How well do first-principles methods describe Sr2Al(CO3)F5 (P21/c)?

Density: calculated: r2SCAN meta-GGA 3.85 g/cm³; HSE06 hybrid DFT 3.79 g/cm³ | expt.: 3.86 g/cm³ (stenonite, monoclinic)
Volume: calculated: r2SCAN meta-GGA 12.82 Å³/atom; HSE06 hybrid DFT 13.05 Å³/atom | expt.: 12.85 Å³/atom (diffraction)